Simulation summary

compound	symmetry	system	expt.	functional	remark	result
platinum diantimonide	P31m, #157	constrained to the PtBi2 lattice	-	PBE+D3(BJ)	-	density of states within about 0.4 eV of the Fermi level 0.444 states/eV per atom
GeTi2O6	C222, #21	-	-	DFT (PBE)	without LO-TO splitting	highest zone-center phonon frequency 968 cm-1
ScCd	Pm-3m	on the lattice of ScAg	-	PET-OMat-S (machine-learned potential)	-	bulk modulus 96 GPa
Ru2FeBi	Fm-3m	on the lattice of Ru2FeSn	-	BLYP	-	density of states within about 0.2 eV of the Fermi level 0.802 states/eV per atom; mean Fermi velocity 2.253 10⁵ m/s; spin polarisation near the Fermi level -55.25 %; largest spin moment on one atom 3.164 μB
gold indium iodide AuInI4	C2/m, #12	-	-	MACE-MPA-0+D3(BJ) (machine-learned potential)	without LO-TO splitting	highest zone-center phonon frequency 140 cm-1
hafnium germanide HfGe	Fm-3m, #225	-	-	MACE-MPA-0 (machine-learned potential)	-	volume 19.9 Å³/atom
In3AlGa2P6	P31m	-2% biaxial strain in the (0001) plane	-	HSE06@PBE	-	calculated band gap 1.81 eV
anatase-type tin dioxide	-	+2% [001] uniaxial strain	unstrained SnO2 (cassiterite, P42/mnm): static permittivity = 14 (natural mineral grains)	DFT-LDA	-	static dielectric constant 9.3
HfZr2Ti2N5	R3m	+1.5% biaxial strain in the (0001) plane	-	DFT (PBEsol)	-	strain normal to the (0001) plane -1.213 %
Sr4AlVO8	C2/m	-	-	DFT (PBE)	-	calculated smallest direct gap 1.335 eV
galena (lead sulfide)	-	-	Poisson's ratio = 0.267 (treated as isotropic solid), longitudinal speed of sound = 3450 m/s, or 3.45 km/s (300 K, ultrasonic pulse-echo), transverse speed of sound = 2.049 km/s (295 K, Voigt-Reuss-Hill average of measured elastic constants), Debye temperature = 227 K (200 K, calorimetric)	DFT (PBE)	-	Poisson's ratio (Hill average) 0.262; longitudinal speed of sound in a polycrystal 3.616 km/s; transverse speed of sound in a polycrystal 2.054 km/s; elastic Debye temperature 226.8 K
titanium mercury lead carbide Ti4HgPbC2	P-6m2, #187	-0.5% (11-20) biaxial strain	-	MACE-MPA-0 (machine-learned potential)	-	volume 15.3 Å³/atom
TaTiSi2	Cmmm	-	-	DFT-LDA	-	lowest optical phonon at the zone centre (negative if imaginary) 30.44 cm⁻¹
CuAlNBr	I212121	-	-	DFT (PBEsol)	-	volume 16.2 Å³/atom
Co2NiPt intermetallic	I4/mmm, #139	-	-	PET-OMat-S (machine-learned potential)	-	elastic constant C44 118.5 GPa; Poisson's ratio (Hill average) 0.261; longitudinal speed of sound in a polycrystal 4.795 km/s; transverse speed of sound in a polycrystal 2.728 km/s; elastic Debye temperature 392.6 K
Cd2PI	P3m1, #156	+3% [11-20] uniaxial strain, lateral dimensions fixed	-	DFT-LDA	-	calculated band gap 0.00 eV